First-principles data

compound  space group  case  functional  remark  result  expt.
WTi  Fd-3m, No. 227  -  PET-MAD-S 1.6 (machine-learned potential)  -  average volume per atom 16 Å3/atom  -
Eu3Bi2  P-3m1  -  DFT (PBEsol)  -  ρ 8.141 g/cm^3; average distance from each atom to its closest neighbor 3.294 Å; lattice parameter a 5.519 Å; lattice parameter c 6.758 Å; avg. 1NN shell distance (Eu site) 3.656 Å  -
chalcostibite CuSbS2  Pnma  -  PET-OMat-S (machine-learned potential)  -  lowest Γ-point phonon frequency excluding acoustic modes (imaginary reported as negative) 33.27 cm⁻¹  -
CrB-type niobium monoboride  Cmcm, No. 63  +4.5% shear strain between [001] and [010]  DFT (PBEsol)  -  density of states N(E) averaged over approximately E_F ± 0.2 eV 0.239 states/eV per atom; average Fermi velocity 5.945 10⁵ m/s; strain-induced change in total energy 14.32 meV/atom; stress in shear 9.022 GPa  -
CsLiCdO2  C2/m, No. 12  -  WC  -  computed energy band gap 1.7 eV  -
InGeSb2  R-3m, No. 166  -  DFT (LDA)  -  average volume per atom 25 Å3/atom  -
Hf2Pd3Ag  P4mm, No. 99  +1% uniaxial strain along [001]  DFT (PBEsol)  without LO-TO splitting  ω_max(Γ) 184 cm⁻¹  -
MoVCu2Ge4  P4mm, No. 99  -  DFT (PBEsol)  without LO-TO splitting  ω_max(Γ) 284 cm⁻¹  -
Sc3CoPt2  P4/mmm, No. 123  -  rev-vdW-DF2  -  density of states N(E) averaged over approximately E_F ± 0.4 eV 0.608 states/eV per atom; spin polarization P close to the Fermi level 0.22 %; maximum spin magnetic moment on a single atom 0.678 μB  -
LiAu2Sn  Fm-3m, No. 225  -  HISS+SOC  -  density of states N(E) averaged over approximately E_F ± 0.2 eV 0.202 states/eV per atom  -
TiZn5Sb  P4/mmm, No. 123  -  WC  -  average volume per atom 17 Å3/atom  -
Zr2Pt2GaAl  P-6m2, No. 187  -  hybrid DFT (HSE06)  -  density of states N(E) averaged over approximately E_F ± 0.2 eV 0.474 states/eV per atom  -
columbium  Im-3m, No. 229  +0.75% uniaxial strain along [001]  MEAM (force field)  -  strain-induced change in total energy 0.453 meV/atom; uniaxial stress (+ tensile, − compressive) 1.076 GPa  -
hexagonal graphite (carbon)  -  -1% uniaxial strain along [1-100]  GFN1-xTB (tight binding)  without LO-TO splitting  ω_max(Γ) 1544 cm⁻¹  unstrained C (hexagonal graphite, P63/mmc): highest zone-centre phonon 1588 cm⁻¹ (infrared spectroscopy)
Ag2Al  Cm, No. 8  -  DFT (PBEsol)  -  formation enthalpy -0.1 eV atom⁻¹  -
NaIrS2  R3m, No. 160  -  PET-MAD-S 1.6 (machine-learned potential)  -  G_VRH 31.04 GPa; Hill Young's modulus E_H 81.53 GPa; stiffness matrix element C11 155.6 GPa; stiffness matrix element C12 53.48 GPa; stiffness matrix element C13 40.35 GPa; stiffness matrix element C33 97.01 GPa  -
Nd2CuO4-type La2PdO4  -  -  hybrid DFT (HSE06)  doubtful  computed energy band gap 0.6 eV  -
Mg5ZnO6  P4/mmm  at 3 GPa  r²SCAN0  -  computed energy band gap 6.0 eV  -
Ti2Ga3B  Imm2  -  DFT (PBEsol)  -  average volume per atom 14 Å3/atom  -
SrAl2Si2O8  P-3  on the lattice of BaAl2Si2O8  DFT (r2SCAN)  -  computed E_g (direct) 5.399 eV  -
SrGeS2  R-3m, No. 166  -  DFT (r2SCAN)  -  ρ 3.892 g/cm^3; average distance from each atom to its closest neighbor 2.843 Å; lattice parameter a 4.080 Å; lattice parameter c 19.92 Å; Ge-site bond length averaged over the 6 nearest neighbours 2.802 Å  -
Mn3Pb  P63/mmc  -  DFT (r2SCAN)  -  lowest Γ-point phonon frequency excluding acoustic modes (imaginary reported as negative) 68.56 cm⁻¹  -
elemental fluorine  Cmce, No. 64  -  HSE06+D3  -  computed E_g (direct) 6.551 eV  -
Ca2TaNO3  Cmcm, No. 63  -  DFT (LDA)  doubtful  directional harmonic mean hole mass ⟨1/m_h*⟩⁻¹ 0.402 m_0  -
famatinite-type Cu3AsSe4  -  +3% shear strain between [110] and [001]  DFT (PBEsol)  without LO-TO splitting  ω_max(Γ) 226 cm⁻¹  -
Cs2B2ZrO6  R-3m  -  DFT (LDA)  doubtful: it includes the strain energy of another functional's geometry  formation enthalpy -2.9 eV atom⁻¹  -
NaCl-type lanthanum monoantimonide  -  -  PET-OMAD-S (machine-learned potential)  -  stiffness matrix element C11 127.1 GPa; stiffness matrix element C12 24.67 GPa; stiffness matrix element C44 -2.45 GPa  -
K2TlTaSe4  I-42m  on the lattice of Rb2TlTaSe4  DFT (r2SCAN)  -  static relative permittivity 13  -
SrCa2Al2As4  C2/m  -  DFT (r2SCAN)  -  lowest Γ-point phonon frequency excluding acoustic modes (imaginary reported as negative) 84.58 cm⁻¹  -
HfZrNiS4  Cm, No. 8  +1% biaxial strain in the (001) plane  PET-OMat-S+D3(BJ) (machine-learned potential)  -  strain-induced change in total energy 2.060 meV/atom; average in-plane stress (σ_xx + σ_yy)/2 (tensile > 0) 1.737 GPa  -
Mg2Hg2Se3Te  P3m1, No. 156  +2% biaxial strain in the (0001) plane  DFT (PBEsol)  -  strain-induced change in total energy 5.317 meV/atom; average in-plane stress (σ_xx + σ_yy)/2 (tensile > 0) 1.440 GPa  -
In2C3N6  C2/m, No. 12  -3% uniaxial strain along [100]  DFT (PBEsol)  -  computed E_g (direct) 1.730 eV  -